Simulation summary

ordered Ga0.75Al0.25P [P-4m2], under biaxial strain of +1.5% in the (001) plane, other dimensions fixed; DD-r2SCANH; calculated minimum vertical band gap 2.290 eV
hafnia [Pca2_1], at 2.5 GPa; DFT (r2SCAN); cell volume per atom 10.9 Å^3/atom [measured: HfO2 (P21/c) at ambient pressure: volume 11.53 Å³/atom (diffraction)]